DFT results

Crystal  Space group  Case  Functional  Remark  Result  expt.
4H-SnS$_2$  No. 186  freestanding sheet, 4 ML  LDA  -  calculated smallest direct gap 1.412 eV  bulk SnS2 (P-3m1): smallest direct gap 2.88 eV (optical measurement)
KHg$_2$(100) slab  No. 74  5.1 Å thick  r²SCAN  -  surface energy 0.30 J/m2  -
Mn2As  P4/nmm  -  GGA-PBEsol  -  density of states within about 0.4 eV of the Fermi level 0.728 states/eV per atom; spin polarisation near the Fermi level -18.56 %; largest spin moment on one atom 2.895 μB  ordered moment 3.7 μB (for Mn, site I, neutron diffraction)
Ge$_2$SbAsTe$_5$  No. 156  In-on-Ge substitution (site 2 of 2), 1 in every 8 substituted  rev-vdW-DF2  doubtful  substitution energy -0.33 eV  -
AlCu(110) slab  No. 123  7.9 Å thick  WC  -  density of states within about 0.2 eV of the Fermi level 0.468 states/eV per atom  -
MgCd$_2$Zn$_3$O$_6$  No. 156  Ag-on-Zn substitution (site 2 of 3), 1 in every 9 substituted  LDA  doubtful: the moment doesn't fit the electron count, so bands are partly filled on this k-mesh  net spin moment of the cell 0.745 μB; largest spin moment on one atom 0.203 μB  -
InAs  -  (110)-oriented slab, approximately 9 Å thick, with P on the outermost As sites  PBE+D3(BJ)  -  ionization potential 5.20 eV  -
ordered Ta$_{0.5}$Nb$_{0.5}$N  No. 44  -  PET-OMAD-S (machine-learned potential)  -  bulk modulus 308 GPa  -